Calculated properties

Within r²SCAN+SOC, C2TaY (space group R-3m, No. 166) is found to have a volume of 13.1 Å³ per atom. Within rev-vdW-DF2, BiGeSb3Te7 (space group P3m1, No. 156) (biaxially strained by -2.4% in the (0001) plane) is found to have a volume of 31.3 Å³ per atom. CaMnO2 (space group C2/m, No. 12) (biaxially strained by -0.8% in the (001) plane) was studied in PET-OMat-S (machine-learned potential), where its volume equals 12.5 Å³ per atom. Within BLYP, CSiSn2 (space group P-4m2, No. 115) is found to have a volume of 23.8 Å³ per atom. Within DFT (PBEsol), ordered Zr0.5Ti0.5SnS4 (space group C2/m, No. 12) is found to have a volume of 22.1 Å³ per atom. Within DFT (PBEsol), ordered Ge0.5Sn0.5O2 (space group C2, No. 5) is found to have a volume of 18.6 Å³ per atom. Within rev-vdW-DF2, Ga3InN3Sb (space group P3m1, No. 156) is found to have a volume of 16.0 Å³ per atom. Within DFT (PBE), ordered Na0.5K0.5Cl0.5I0.5 (space group R3m, No. 160) (at p = 2 GPa) is found to have a volume of 30.4 Å³ per atom. Within SevenNet-l3i5 (machine-learned potential), YNbO4 (yttrium orthoniobate) (space group P-4m2, No. 115) is found to have a volume of 11.8 Å³ per atom. In the lab, YNbO4 (C2/c) shows a volume of 12.22 Å³/atom (diffraction). Within DFT (PBEsol), In2GaAlO6 (space group P-6m2) (-2% biaxial strain in the (11-20) plane) is found to have a volume of 11.0 Å³ per atom. In2N5Sc2Y (space group Cm, No. 8) was studied in MACE-MPA-0 (machine-learned potential), where its volume equals 12.8 Å³ per atom. C4TiVZr2 (space group Pmmm, No. 47) was studied in DFT (PBE), where its volume equals 11.4 Å³ per atom.